Simulation summary

formula, space group, case, theory, remark, maximum zone-center phonon frequency (no LO-TO splitting) [cm-1], experiment
MoY2N2O2, P-6m2, -, MACE-MPA-0 (machine-learned potential), without LO-TO splitting, 463, -
LaAgO2, R-3m, +2% uniaxial strain along [0001], DFT (LDA), without LO-TO splitting, 584, -
BiSbSeTe2, -, "ultrathin sheet, -1% biaxial strain in its plane", PET-OMAD-S (machine-learned potential), without LO-TO splitting, 187, -
WSeTe, -, "sheet, +2% biaxial strain in its plane", rev-vdW-DF2, without LO-TO splitting, 267, -
HfSSe, P3m1, -, DFT (LDA), without LO-TO splitting, 306, -
ZrSe2, -, ultrathin sheet, PET-OMat-S (machine-learned potential), without LO-TO splitting, 249, -
hexagonal CdSe, -, -, TPSS, without LO-TO splitting, 174, -
CuPt-ordered InAlP2, R3m, at 1 GPa, DFT-PBEsol, without LO-TO splitting, 424, -
SnTi2SrO6, P4/mmm, -, DFT-PBEsol, without LO-TO splitting, 789, -
TiNbBa2O6, P4/mmm, -, MACE-MPA-0 (machine-learned potential), without LO-TO splitting, 464, -
AuAl, R-3m, -, DFT-PBE, without LO-TO splitting, 229, -
InBPAs, R3m, -, PET-OMat-S+D3(BJ) (machine-learned potential), without LO-TO splitting, 708, -
La2Cl3Br3, P-6, -, PET-MAD-S 1.6 (machine-learned potential), without LO-TO splitting, 235, -
AlGa2InAs4, P-4m2, -, PET-OMAD-S+D3(BJ) (machine-learned potential), without LO-TO splitting, 372, -
Al3AsSb2, I-4m2, -, PET-OMAD-S (machine-learned potential), without LO-TO splitting, 343, -
InGaSb2, P3m1, "+3% uniaxial strain along [1-100], other dimensions held", DFT-PBE, without LO-TO splitting, 187, -
GeScInTe4, I-4m2, -, PET-MAD-S 1.6 (machine-learned potential), without LO-TO splitting, 220, -
rocksalt NaI, -, -1.5% uniaxial strain along [111], DFT-PBEsol, doubtful; without LO-TO splitting, 129, "NaI (Fm-3m): highest zone-centre phonon 115 cm⁻¹ (film, far-infrared transmission)"
GaIn2YO6, R3, -, MACE-MPA-0 (machine-learned potential), without LO-TO splitting, 591, -
Ni2PtCo, Pmmm, -, EAM (force field), without LO-TO splitting, 294, -
Ga4Rh6YLa, P6/mmm, -, PET-OMat-S (machine-learned potential), without LO-TO splitting, 313, -
SnSi2Ge3, I-4m2, +0.75% biaxial strain in the (001) plane, DFT-PBEsol, without LO-TO splitting, 378, -
Pt7CoSi8, Pm, -, PET-OMat-S (machine-learned potential), without LO-TO splitting, 427, -
Al4SbAs3, P-43m, -, DFT-PBEsol, without LO-TO splitting, 382, -
AlRh2Ir, P4/mmm, -, PET-OMat-S (machine-learned potential), without LO-TO splitting, 319, -
Cu2O, Pn-3m, -0.75% uniaxial strain along [001], rigid-ion Morse (force field), without LO-TO splitting, 708, unstrained Cu2O (Pn-3m): highest zone-centre phonon 79 meV (Γ4- (Γ15-) mode)
PdRh, P4/mmm, -1.2% uniaxial strain along [110], DFT-PBE, without LO-TO splitting, 219, -
Cd3Sb2, Pn-3m, -, PET-OMat-S (machine-learned potential), without LO-TO splitting, 122, -
CdK2F2Cl2, P4/mmm, -, SevenNet-l3i5+D3(BJ) (machine-learned potential), without LO-TO splitting, 386, -
Al2AsSb, R3m, -1.5% uniaxial strain along [0001], DFT-PBEsol, without LO-TO splitting, 362, -
VO2, P42/mnm, on the lattice of SnO2, SevenNet-0 (machine-learned potential), without LO-TO splitting, 496, "unstrained VO2 (low-temperature phase, P21/c): highest zone-centre phonon 710 cm⁻¹ (infrared-active, E perpendicular to a_m, infrared spectroscopy)"
AlCoRuNb, P4mm, -, DFT-PBEsol, without LO-TO splitting, 381, -